Calculated properties

With WC, we obtain for W3GeSi5 (Imm2) (remark: doubtful: it includes the strain energy of another functional's geometry) an energy of formation of -0.32 eV/atom.

Calculations on ScGa2AlO6 (#8) with GW (G0W0 from PBE) yield a computed band gap of 4.54 eV.

Calculations on AlB5N6 (#155) (+1.6% uniaxial strain along [11-20], other dimensions held) with GFN1-xTB (tight binding) yield a mean electron mass of 1.28 m_e.

Calculations on buetschliite (K2CaC2O6) with DFT-LDA yield a volume of 12.9 Å³/atom. Measurements on it find a volume of 13.76 Å³/atom (diffraction).

With r2SCAN+rVV10, we obtain for Co3Fe (Pm-3m) a computed band gap of 0.00 eV.

With GGA-PBE, we obtain for KSrLaTeO6 (#216) (remark: without LO-TO splitting) a top optical phonon of 753 cm-1.

Calculations on Hf2ZrTiN4 (#10) (-0.5% biaxial strain in the (001) plane) with GGA-PBEsol yield a density of states within about 0.2 eV of the Fermi level of 0.375 states/eV per atom, an energy relative to the unstrained cell of 0.851 meV/atom and a mean in-plane stress, positive in tension of -2.395 GPa.

With r2SCAN meta-GGA, we obtain for Ta2Si (I4/mcm) (+2% biaxial strain in the (100) plane) a density of states at the Fermi level of 0.462 states/eV per atom, an energy relative to the unstrained cell of 13.74 meV/atom and a mean in-plane stress, positive in tension of 6.713 GPa.

Calculations on rock-salt CaSe (Fm-3m) (+1.5% uniaxial strain along [110]) with GGA-PBE yield a density of 3.701 g/cm³, a mean distance to the nearest neighbour of 2.976 Å, a shortest distance from Se to its first shell of neighbours of 2.976 Å, a longest distance from Se to its first shell of neighbours of 2.996 Å and a mean transverse strain of -0.362 %. When unstrained CaSe (Fm-3m) is measured, the density is 3.8 g/cm³.

Calculations on Li4GeO4 (#2) with MACE-MPA-0 (machine-learned potential) yield a lowest optical phonon at the zone centre (negative if imaginary) of 98.64 cm⁻¹.

With PET-OMat-S (machine-learned potential), we obtain for AlB4N4P (R3m) a volume of 8.0 Å³/atom.

With GGA-PBE, we obtain for CoTe (#194) an energy of formation of 0.03 eV/atom. Experiment gives it a formation enthalpy of -37.6 kJ/mol, or -0.195 eV/atom (NiAs type, 298 K).

With GGA-PBEsol, we obtain for TeMoO6 (#127) (remark: doubtful: the gap is so narrow that the bands may be inverted) a hole mass (harmonic mean over directions) of 1.679 m_e.

With GGA-PBE, we obtain for FeYAsS (#129) (spins ferromagnetic) an energy of formation of -0.91 eV/atom.

Calculations on L12 NbRh3 with MACE-MPA-0 (machine-learned potential) yield a volume of 15.0 Å³/atom. Measurements on it find a volume of 14.43 Å³/atom (diffraction).

Calculations on orthorhombic BaCl2 (-0.75% biaxial strain in the (100) plane) with PET-OMat-S (machine-learned potential) yield a volume of 30.6 Å³/atom. As measured, unstrained BaCl2 (Pnma) has a volume of 29.24 Å³/atom (diffraction).